Calculated properties

compound & space group & observed & method & average volume per atom [Å³/atom] \\
\hline
La3RhIrPtSn3 & P-6 & - & r²SCAN & 23 \\
tetragonal LaY$_2$Sc$_2$ & P4/mbm & - & r²SCAN & 31 \\
BaYBr5 & C2/c & - & r2SCAN+rVV10 & 35 \\
TaSeCl & P21/m & - & r2SCAN+rVV10 & 23 \\
tetragonal Ta$_2$Nb$_5$Pd & I4/mmm & - & r²SCAN & 17 \\
BaZnGeO4 & P63 & - & r²SCAN & 16 \\
monoclinic Sb$_2$Se & P2/m & - & r2SCAN+rVV10 & 27 \\
orthorhombic dicopper tin trisulfide & Imm2 & Cu2SnS3 (Cc): volume = 20.06 Å³/atom (293 K, diffraction) & r²SCAN & 20 \\
tetragonal Mn$_2$RuRh & P4/mmm & - & r²SCAN & 14 \\
TlAg2NiF8 & P2/m & - & r2SCAN+U & 15 \\
PrIr₄B₄ & P4₂/n & - & r²SCAN & 13 \\
orthorhombic SrNi$_6$P$_2$ & Cmmm & - & r²SCAN & 14 \\
K2PuSi2O6 & R-3m & - & r²SCAN & 16 \\
La2Rh5Zn2Bi & P4/mbm & - & r²SCAN & 18 \\
rhombohedral PbBi$_2$Po$_2$S$_2$ & R-3m & - & r2SCAN+rVV10 & 31 \\
monoclinic Na$_3$Cd$_2$UO$_6$ & C2/m & - & r2SCAN+U & 13 \\
orthorhombic Cu$_2$Zn$_3$ & Imma & - & r²SCAN & 14 \\
monoclinic MoZn & P2$_1$/m & - & r²SCAN & 15 \\
Cs3Y2USe6 & C2/m & - & r2SCAN+rVV10 & 33 \\
monoclinic Ba$_2$AsF$_7$ & C2/c & - & r²SCAN & 17 \\
tetragonal YScP & I4/mmm & - & r²SCAN & 21 \\
Ca2Ag2F7 & C2/m & - & r²SCAN & 15 \\
tetragonal AgGaSn$_2$ & P4/mmm & - & r²SCAN & 22 \\
rhombohedral Mo$_3$Se$_3$I & R-3 & - & r²SCAN & 23 \\
monoclinic Na$_6$H$_5$Cl & C2/m & - & r²SCAN & 16 \\
trigonal Mg$_2$RhAl$_6$ & P-3m1 & - & r²SCAN & 17 \\
Y6SiSe2S3 & C2/m & - & r²SCAN & 23 \\
CaYbAsCl & R3m & - & r2SCAN+rVV10 & 25 \\
rhombohedral Mn$_4$Rh$_8$Ga$_3$Ge & R-3m & - & r²SCAN & 14 \\
Li2Mn3RhO8 & C2/m & - & r2SCAN+U & 10 \\
monoclinic C$_{12}$H$_8$CuN$_2$O$_4$ & C2/c & - & r2SCAN+rVV10 & 10 \\
Ba₄ErRu₃O₁₂ & Cm & - & r²SCAN & 14 \\